PbBrI (space group P3m1) was studied in r²SCAN+rVV10, where its volume equals 39 Å³ per atom.
Within LDA, Rb3BiCl6 (space group Fm-3m) is found to have an energy of formation of -1.7 eV per atom.
Within PBE+U, BaLaFe2O5 (space group Pmma) is found to have a net moment of 0.1 μB per atom.
trigonal barium disilicide (pressurized to 1 GPa) was studied in revPBE, where its density of states within about 0.2 eV of the Fermi level equals 0.386 states/eV per atom.
Within GW (G0W0@LDA), ReO3-type tungsten trioxide is found to have a calculated band gap of 1.2 eV. As measured, WO3 (phase not stated) has a band gap of 2.8 eV (orthorhombic).
Within MACE-MPA-0 (machine-learned potential), Sr2RuPbO6 (space group P4/mmm) is found to have an elastic constant C44 of 51.44 GPa, a Poisson's ratio (Hill average) of 0.287, a longitudinal speed of sound in a polycrystal of 5.447 km/s, a transverse speed of sound in a polycrystal of 2.978 km/s and an elastic Debye temperature of 407.8 K.
Within r²SCAN, AlB2P2As (space group P3m1) (+3% biaxial strain in the (10-10) plane) is found to have a density of states within about 0.2 eV of the Fermi level of 0.115 states/eV per atom, an energy relative to the unstrained cell of 22.91 meV/atom and a mean in-plane stress, positive in tension of 7.808 GPa.
Ni2AgInSb (space group P3m1) was studied in MACE-MPA-0 (machine-learned potential), where its lowest optical phonon at the zone centre (negative if imaginary) equals 77.86 cm⁻¹.
Within HSE06@PBE, a sheet of ordered MoS₀.₅Se₁.₅ (both in-plane lattice constants changed by +0.8%) is found to have a calculated band gap of 1.8 eV.
Within r²SCAN, the lead tin vanadium oxide Pb₂SnV₆O₁₈ (space group R3m) is found to have a largest spin moment on one atom of 0.000 μB.
In₂NAs (space group P3m1) was studied in CHGNet 0.3.0 (machine-learned potential) (remark: doubtful: it relaxed to a cell whose proportions differ from the given one's by over 8%), where its volume equals 22 Å³ per atom.
Within MACE-MPA-0 (machine-learned potential), Ni4GeSi3 (space group Pm) is found to have a volume of 12 Å³ per atom.
Within PBE+U, Ag2TlVO4 (space group Pmn21) is found to have a net moment of 0.0 μB per atom.
Within PBE+U, the calcium chromium iron oxide Ca₃CrFeO₆ (space group R3̄c) is found to have a largest spin moment on one atom of 4.190 μB.
Within r²SCAN, the lanthanum yttrium scandium oxide La₂YScO₆ (space group Amm2) (pressurized to 5 GPa) (remark: doubtful) is found to have a hole mass (harmonic mean over directions) of 1.226 m_e.
RhCo₇ intermetallic (space group Fmmm) was studied in vdW-DF-cx, where its energy of formation equals 0.1 eV per atom.
Within PBE, the nickel manganese sulfide Ni₆MnS₈ (space group Fm3̄m) is found to have a volume of 14 Å³ per atom.
iron phosphorus trisulfide (FePS₃) (space group C2/m) ((001) in-plane biaxial strain of +2.4%) was studied in rev-vdW-DF2 (remark: not the ground state), where its volume equals 19 Å³ per atom. Measurements on unstrained FePS3 (C2/m) find a volume of 19.57 Å³/atom (diffraction).
Within PBEsol, a sheet of molybdenum rhenium sulfide MoReS₄ (uniaxial ε = +0.5% along the shortest lattice translation) is found to have a lowest optical phonon at the zone centre (negative if imaginary) of 110.9 cm⁻¹.
the barium titanium tin oxide Ba₂TiSnO₆ (space group P4/mmm) ((110) in-plane biaxial strain of -2%) was studied in r²SCAN (remark: doubtful), where its mean electron mass equals 1.70 electron masses.
Cd₆S₅Se (space group Cm) was studied in GLLB-SC, where its hole mass (harmonic mean over directions) equals 0.397 m_e.
Ti₃C₂Ge MAX phase was studied in PBE (remark: doubtful: it includes the strain energy of another functional's geometry), where its energy of formation equals -0.9 eV per atom.
Within PBE, In₄PAsSb₂ (space group Cm) ((001) in-plane biaxial strain of +3%) (remark: doubtful) is found to have a density of states within about 0.2 eV of the Fermi level of 0.037 states/eV per atom.
cubic perovskite lead metastannate (space group Pm3̄m) was studied in PBE, where its mean electron mass equals 0.23 electron masses.